DFT results

According to PBEsol, Zn3S2Se (Imm2) (-1% biaxial strain in the (010) plane) (remark: without LO-TO splitting) has a maximum zone-center phonon frequency (no LO-TO splitting) of 330 cm-1. At the PBEsol level, BaPbHf2O6 (P4/mmm) (-4.5% biaxial strain in the (001) plane, other dimensions held) (remark: without LO-TO splitting) shows a maximum zone-center phonon frequency (no LO-TO splitting) of 778 cm-1. According to r²SCAN, SrCeO3 (P3m1) (remark: without LO-TO splitting) has a maximum zone-center phonon frequency (no LO-TO splitting) of 518 cm-1. At the SevenNet-l3i5 (machine-learned potential) level, CrTaS4 (Cmmm) (remark: without LO-TO splitting) shows a maximum zone-center phonon frequency (no LO-TO splitting) of 398 cm-1. According to GFN1-xTB (tight binding), wurtzite InAs (P63mc) (remark: without LO-TO splitting) has a maximum zone-center phonon frequency (no LO-TO splitting) of 232 cm-1. When InAs (P63mc) is measured, the highest zone-centre phonon is 217.2 cm⁻¹ (nanostructure, 78 K, Raman scattering). At the PBE level, AgCrS2 (R3m) (remark: without LO-TO splitting) shows a maximum zone-center phonon frequency (no LO-TO splitting) of 362 cm-1. At the PBE level, cubic BaTiO3 (Pm-3m) (remark: without LO-TO splitting) shows a maximum zone-center phonon frequency (no LO-TO splitting) of 452 cm-1. Experiment gives BaTiO3 (tetragonal perovskite, P4mm) a highest zone-centre phonon of 520 cm⁻¹ (powder, 300 K, Raman spectroscopy). At the MACE-MPA-0 (machine-learned potential) level, LuInGa2O6 (P-3m1) (remark: without LO-TO splitting) shows a maximum zone-center phonon frequency (no LO-TO splitting) of 663 cm-1. According to r²SCAN, cubic perovskite SrTiO3 (remark: without LO-TO splitting) has a maximum zone-center phonon frequency (no LO-TO splitting) of 545 cm-1. Experimentally, SrTiO3 (Pm-3m) has a highest zone-centre phonon of 544 cm⁻¹ (cubic perovskite, single crystal, 300 K, infrared ellipsometry). According to EAM (force field), FeCoNi2 (Pmmm) (remark: without LO-TO splitting) has a maximum zone-center phonon frequency (no LO-TO splitting) of 311 cm-1. According to MACE-MPA-0 (machine-learned potential), Co3PtSi4 (R3) (remark: without LO-TO splitting) has a maximum zone-center phonon frequency (no LO-TO splitting) of 377 cm-1. At the PET-OMat-S (machine-learned potential) level, GaAlN2 (P3m1) (remark: without LO-TO splitting) shows a maximum zone-center phonon frequency (no LO-TO splitting) of 687 cm-1. At the MACE-MPA-0 (machine-learned potential) level, MnCoPt6 (R-3m) (remark: without LO-TO splitting) shows a maximum zone-center phonon frequency (no LO-TO splitting) of 183 cm-1. According to MACE-MPA-0 (machine-learned potential), IrCuAl2 (P4/mmm) (remark: without LO-TO splitting) has a maximum zone-center phonon frequency (no LO-TO splitting) of 358 cm-1. At the PBE level, ceria (CeO2) (Fm-3m) (remark: without LO-TO splitting) shows a maximum zone-center phonon frequency (no LO-TO splitting) of 417 cm-1. Experimentally, it has a highest zone-centre phonon of 464 cm⁻¹ (cubic fluorite, ceramic, 300 K, Raman scattering). At the PBEsol level, a two-dimensional crystal of P (+1.6% uniaxial strain along a shortest lattice vector, other dimensions held) (remark: without LO-TO splitting) shows a maximum zone-center phonon frequency (no LO-TO splitting) of 453 cm-1. According to PBE, TiMoCoAl (F-43m) (remark: without LO-TO splitting) has a maximum zone-center phonon frequency (no LO-TO splitting) of 319 cm-1. At the MACE-MPA-0 (machine-learned potential) level, SrZrO3 (Pm-3m) (at 20 GPa) (remark: without LO-TO splitting) shows a maximum zone-center phonon frequency (no LO-TO splitting) of 707 cm-1. At the PET-OMat-S (machine-learned potential) level, W2C (Pbcn) (+1.6% uniaxial strain along [001]) (remark: without LO-TO splitting) shows a maximum zone-center phonon frequency (no LO-TO splitting) of 700 cm-1. At the MACE-MPA-0+D3(BJ) (machine-learned potential) level, Sb2Te3 (R-3m) (remark: without LO-TO splitting) shows a maximum zone-center phonon frequency (no LO-TO splitting) of 174 cm-1. As measured, it has a highest zone-centre phonon of 165 cm⁻¹ (rhombohedral, Raman spectroscopy). According to MACE-MPA-0 (machine-learned potential), La8O8STe3 (P4/mmm) (remark: without LO-TO splitting) has a maximum zone-center phonon frequency (no LO-TO splitting) of 533 cm-1. According to PBEsol, Ge2SeTe (P4/mmm) (at 1 GPa) (remark: without LO-TO splitting) has a maximum zone-center phonon frequency (no LO-TO splitting) of 111 cm-1. According to MACE-MPA-0 (machine-learned potential), NaAuClBr (R3m) (remark: without LO-TO splitting) has a maximum zone-center phonon frequency (no LO-TO splitting) of 214 cm-1. According to Stillinger-Weber (force field), ordered Cd0.625Hg0.125Zn0.25Se (P3m1) (remark: without LO-TO splitting) has a maximum zone-center phonon frequency (no LO-TO splitting) of 314 cm-1.